Computed values

1. AuBa2P [Fm-3m]: PBEsol+D3 theoretical minimum direct energy gap 0.684 eV
2. PtLi2Cs2O4 [C2/m]: HSE06 theoretical minimum direct energy gap 2.622 eV
3. SnKP [R3m]: evGW0@PBEsol theoretical minimum direct energy gap 1.500 eV
4. SnGe4SSe4 [R3m], -3% uniaxial strain along [0001]: HSE06 theoretical minimum direct energy gap 0.578 eV, E(ε) − E(0) 1.673 meV per atom, uniaxial stress (+ tensile, − compressive) -0.791 GPa
5. Al2GaP3 [P3m1], pressure: 0.5 GPa: PBEsol theoretical minimum direct energy gap 2.051 eV
6. WCaSrBaO6 [F-43m]: DD-r2SCANH theoretical minimum direct energy gap 5.163 eV
7. AlIn4As2P3 [Imm2]: HSE06 theoretical minimum direct energy gap 1.270 eV, harmonic mean of the directional hole effective masses 0.187 m₀
8. Al2GaP2Sb [I-4m2], uniaxial [001] strain of -3.6%: mTASK theoretical minimum direct energy gap 1.757 eV
9. PtHf2Se3STe2 [Cm], +3% biaxial strain in (001), no Poisson relaxation: M05 theoretical minimum direct energy gap 2.055 eV
10. chalcopyrite AgGaSe2 [I-42d]: GLLB-SC theoretical minimum direct energy gap 1.112 eV; vs experiment: band gap = 1.83 eV (polycrystal, 10 K, photoluminescence)
11. RbIn2TlSe4 [P-6m2], +1% biaxial strain in the (10-10) plane: HSE06 theoretical minimum direct energy gap 1.702 eV
12. Al4InSb5 [I-4m2], under biaxial strain of -0.8% in the (001) plane: HSE03 theoretical minimum direct energy gap 1.536 eV
13. SnSb2Te4 [R-3m], under biaxial strain of -1.2% in the (0001) plane: BEEF-vdW theoretical minimum direct energy gap 0.465 eV
14. CCl2F2 [Fdd2]: HSE06+D3(BJ) theoretical minimum direct energy gap 7.447 eV
15. Sn2Pb3S2Se3 [R3m]: HSE06 theoretical minimum direct energy gap 0.462 eV
16. IrN2 [P21/c], -1.5% uniaxial strain along [100]: HSE06 theoretical minimum direct energy gap 1.860 eV, E(ε) − E(0) 5.283 meV per atom, uniaxial stress (+ tensile, − compressive) -12.65 GPa